CF₄ phase II | QSGW with the vertex | band gap by QSGW with the vertex 16.79 eV | least direct gap by QSGW with the vertex 16.85 eV
Ba2 Ge1 Se2 Te2 (No. 11) | QSGW with the vertex | band gap by QSGW with the vertex 2.16 eV | least direct gap by QSGW with the vertex 2.18 eV
Ge-III | QSGW with the vertex | band gap by QSGW with the vertex 0.96 eV | least direct gap by QSGW with the vertex 0.96 eV
SiC2F8 (C2) | QSGW with the vertex | band gap by QSGW with the vertex 12.66 eV | least direct gap by QSGW with the vertex 12.73 eV
CdSnBr6 (R-3) | QSGW with the vertex | band gap by QSGW with the vertex 2.89 eV | least direct gap by QSGW with the vertex 2.89 eV
O4 Si1 Zr1 (No. 141) | QSGW with the vertex | band gap by QSGW with the vertex 8.11 eV | least direct gap by QSGW with the vertex 8.42 eV; vs measured: band gap 7.1 eV (estimate from synchrotron-excited luminescence spectra)
B2 O6 Sr1 Zr1 (No. 167) | QSGW with the vertex | band gap by QSGW with the vertex 8.79 eV | least direct gap by QSGW with the vertex 8.79 eV
Mg3SbAs (P3m1) | QSGW with the vertex | band gap by QSGW with the vertex 1.44 eV | least direct gap by QSGW with the vertex 1.62 eV